Simulation summary

According to r2SCAN, V₄C₃ (C2/m) has an electron-phonon coupling strength λ of 0.399 and a 300 K electron mean free path of 4.799 nm.
At the PBEsol level, RbAuC2 (P4/mmm) (-3% uniaxial strain along [001]) (remark: without LO-TO splitting) shows a highest phonon wavenumber at q = 0 (without LO–TO splitting) of 2103 1/cm. Measurements on unstrained RbAuC2 (P4/mmm) find a highest zone-centre phonon of 1991 cm⁻¹ (powder, Raman).
According to TM, AgCu₅ (R32) has a density of states within about 0.2 eV of the Fermi energy of 0.332 states/eV per atom.
According to PBEsol, zinc-blende BP (remark: without LO-TO splitting) has a highest phonon wavenumber at q = 0 (without LO–TO splitting) of 811 1/cm. In experiments on BP (F-43m), the highest zone-centre phonon is 794 cm⁻¹ (zinc blende, 300 K, Raman scattering).
At the PBEsol level, LiBF4 (Cmcm) shows a calculated Eg (direct) of 8.569 eV.
At the MS-B86bl level, Mn (R-3m) (+1% biaxial strain in the (0001) plane) shows a V/N of 10 Å³ per atom. As measured, unstrained Mn (I-43m) has a volume of 12.21 Å³/atom (298 K, diffraction).
At the HSEsol level, CdAlSiN3 (P21) (-1.5% biaxial strain in the (100) plane) shows a calculated band gap Eg of 3.4 eV.
According to r2SCAN, TiN (P6₃/mmc) (started as NiAs type) has a mass density of 5.233 g/cc, an average nearest-neighbor distance of 2.143 angstrom, a lattice parameter a of 2.972 angstrom, a lattice parameter c of 5.133 angstrom and a minimum pair distance r_min around Ti sites of 2.143 angstrom. In experiments on TiN (cubic, Fm-3m), the density is 5.39 g/cm³ (298 K, from lattice constants).
At the LDA level, ZnTe (-1.2% uniaxial strain along [001]) shows an energy difference ΔE with respect to the unstrained lattice of 0.642 meV/atom and a uniaxial stress (tension positive) of -0.552 GPa.
At the evGW0@PBEsol level, chalcopyrite ZnSiAs2 (I-42d) (at 3 GPa) shows a calculated band gap Eg of 1.4 eV. Measurements on ZnSiAs2 (chalcopyrite, I-42d) at ambient pressure find a band gap of 1.7 eV (298 K).
According to LDA, SbTe3Se2 (Pm) has a V/N of 28 Å³ per atom.
At the SevenNet-0+D3(BJ) (machine-learned potential) level, SrTiF5 (C2/c) shows a bulk modulus B of 58 GPa.
At the r2SCAN+D3(BJ)-ATM level, Hf₃TaN₄ (Pmm2) (+0.75% uniaxial strain along [100]) shows a V/N of 11 Å³ per atom.
According to optB88-vdW, Lu₂Pd₂PBiO₂ (P4mm) (remark: doubtful: it includes the strain energy of another functional's geometry) has an E_form of -1.8 eV per atom.
At the PBEsol level, Na2NiBr5 (I4mm) (remark: without LO-TO splitting) shows a highest phonon wavenumber at q = 0 (without LO–TO splitting) of 287 1/cm.
According to r2SCAN, wurtzite SiGe (P63mc) has a V/N of 21 Å³ per atom.
According to PBEsol, Ca₂LaNbO₆ (R3) (at 8 GPa) (remark: without LO-TO splitting) has a highest phonon wavenumber at q = 0 (without LO–TO splitting) of 745 1/cm.
According to PBEsol, PtS (P4₂/m) (-1.5% biaxial strain in the (001) plane) has a V/N of 17 Å³ per atom. In the lab, unstrained PtS (P42/mmc) shows a volume of 18.36 Å³/atom (diffraction).
According to r2SCAN+D3(BJ)-ATM+SOC, Ta₂O₅ (C2/m) (+2% biaxial strain in the (100) plane) has a V/N of 17 Å³ per atom. When unstrained Ta2O5 (Pmmm) is measured, the volume is 12.73 Å³/atom (diffraction).
At the PET-MAD-S 1.6 (machine-learned potential) level, CaPd2Au4 (I4/mmm) shows a V/N of 19 Å³ per atom.
At the HSE06 level, LaAgZnAl₂ (I-4m2) shows a minimum optical phonon frequency ω_min at the Γ point (imaginary modes negative) of 70.50 1/cm.
According to PET-OMat-S+D3(BJ) (machine-learned potential), BaSrAg2S2Se (Cm) (at 2 GPa) has a V/N of 25 Å³ per atom.
At the PET-OMAD-S (machine-learned potential) level, NbW3 (Immm) (remark: without LO-TO splitting) shows a highest phonon wavenumber at q = 0 (without LO–TO splitting) of 249 1/cm.
According to HSE06+D3(BJ), GeBiSe₃ (P-31m) has a second-order elastic constant C33 of 38.32 GPa, a second-order elastic constant C44 of 13.54 GPa, a frequency of the highest optical mode at Γ in the computed cell of 335.1 1/cm and a polycrystalline Poisson's ratio ν (Hill average) of 0.272.
According to PET-OMat-S (machine-learned potential), RuB₂ (Pmmn) (+2.25% shear strain between [001] and [100]) has an energy difference ΔE with respect to the unstrained lattice of 1.766 meV/atom and a shear stress of 2.686 GPa.
According to LDA, LiTiRhSn (F-43m) has a bulk modulus B of 153 GPa.
At the MACE-MPA-0 (machine-learned potential) level, ZrTi₂Al₂ (P4/mbm) shows an E_form of -0.3 eV per atom.
According to PET-OMAD-S (machine-learned potential), ZnS (P6₃mc) has a V/N of 19 Å³ per atom. Experiment gives ZnS (P63mc) a volume of 19.78 Å³/atom (16-layer polytype, diffraction).
At the PBEsol+SOC level, MgLa₂Ag (Fm-3m) shows a V/N of 28 Å³ per atom.
According to LDA, Ca₆Mg₂N (Fm-3m) has a minimum optical phonon frequency ω_min at the Γ point (imaginary modes negative) of 48.83 1/cm.
According to MS1, BaLaTi2O5 (P4/mmm) has a density of states within about 0.2 eV of the Fermi energy of 0.365 states/eV per atom.
At the r2SCAN+rVV10 level, NbRh2Al (P4/mmm) shows an E_form of -0.8 eV per atom.